Computed values

We ran revPBE+D3 on Ge (remark: without LO-TO splitting) and found that its ω_max(Γ) is 292 1/cm. As measured, Ge (Fd-3m) has a highest zone-centre phonon of 300.6 cm⁻¹ (diamond, Raman). When wolframite-type ZnWO4 is calculated with hybrid DFT (HSE06) (remark: without LO-TO splitting), the ω_max(Γ) is 927 1/cm. In experiments on it, the highest zone-centre phonon is 906.9 cm⁻¹ (wolframite, highest Raman-active mode (Ag); infrared modes not listed, Raman spectroscopy). When chalcopyrite ZnSnP2 in I-42d is calculated with DFT-PBEsol (remark: without LO-TO splitting), the ω_max(Γ) is 350 1/cm. We ran DFT-PBE on Rb2ZrF6 in P-3m1 (remark: without LO-TO splitting) and found that its ω_max(Γ) is 552 1/cm. When AlTi4N3 in P6_3/mmc is calculated with optB86b-vdW (remark: without LO-TO splitting), the ω_max(Γ) is 613 1/cm. In experiments on it, the highest zone-centre phonon is 592 cm⁻¹ (300 K, Raman scattering). When AlSb is calculated with r²SCAN0 (remark: without LO-TO splitting), the ω_max(Γ) is 324 1/cm. In experiments on AlSb (F-43m), the highest zone-centre phonon is 319 cm⁻¹ (infrared reststrahlen reflectivity). When SbSeI in Pnma is calculated with vdW-DF3-opt2 (remark: without LO-TO splitting), the ω_max(Γ) is 202 1/cm. Experimentally, SbSeI (Pnma) has a highest zone-centre phonon of 206 cm⁻¹ (film, Raman scattering). When AgGaTe2 in I-42d is calculated with HSEsol (remark: without LO-TO splitting), the ω_max(Γ) is 210 1/cm.